B1 YS: theory against experiment

Mean speed of sound. Calculations give 3.55 km/s with r2SCAN. Measurements give 3.546 km/s (single crystal, isotropic average of ultrasonic single-crystal elastic constants).

C11. Calculations give 265 GPa with HSEsol, 261 GPa with vdW-DF-cx, 211 GPa with B3LYP, 285 GPa with HSE06+D3, 194 GPa with vdW-DF2, 281.3 GPa with LDA, 243 GPa with r2SCAN, 263.3 GPa with PBEsol, 252 GPa with optB86b-vdW, 225.3 GPa with PET-MAD-S 1.6 (machine-learned potential), 231.9 GPa with PBE, 227 GPa with BEEF-vdW, 244 GPa with HSE06 and 240 GPa with PBE0. In the lab it is 250 GPa.

Transverse speed of sound. Calculations give 3.051 km/s with PBE, 3.09 km/s with vdW-DF3-opt2, 2.97 km/s with revPBE, 2.511 km/s with SevenNet-l3i5 (machine-learned potential), 3.184 km/s with LDA, 2.88 km/s with vdW-DF2, 3.18 km/s with r2SCAN, 3.025 km/s with HSE06, 3.11 km/s with revTPSS, 3.102 km/s with PBEsol, 3.22 km/s with r2SCAN+D3, 3.092 km/s with vdW-DF3-opt1, 3.21 km/s with r2SCAN+D4 and 3.08 km/s with optB86b-vdW. In the lab it is 3.18 km/s (from the elastic constants, on a single crystal).

Poisson's ratio. Calculations give 0.305 with PET-MAD-S 1.6 (machine-learned potential), 0.296 with revTPSS, 0.292 with r2SCAN+D4, 0.293 with r2SCAN+rVV10, 0.298 with MS2, 0.317 with B3LYP, 0.3 with PBE, 0.297 with HSE06, 0.297 with SCAN, 0.32 with PBE0, 0.29 with r2SCAN, 0.302 with LDA, 0.3 with PBE+D3 and 0.364 with PET-OMat-S (machine-learned potential). Measurements give 0.284 (NaCl type, polycrystal).

Young's modulus. Calculations give 77.27 GPa with SevenNet-0 (machine-learned potential), 133.8 GPa with LDA, 126 GPa with revPBE+D3, 125 GPa with r2SCAN, 113.4 GPa with PBE, 130 GPa with r2SCAN+D3, 124 GPa with PBEsol, 122.6 GPa with AM05, 111 GPa with PBE0, 107.1 GPa with PET-OMAD-S (machine-learned potential), 115.6 GPa with HSE06, 121 GPa with vdW-DF3-opt2, 102 GPa with B3LYP and 75.44 GPa with PET-OMat-S (machine-learned potential). In the lab it is 125.5 GPa (single crystal, isotropic average of ultrasonic single-crystal elastic constants).

Melting point. Calculations give 2547 K with PBEsol. Measurements give 2040 °C, or 2313 K.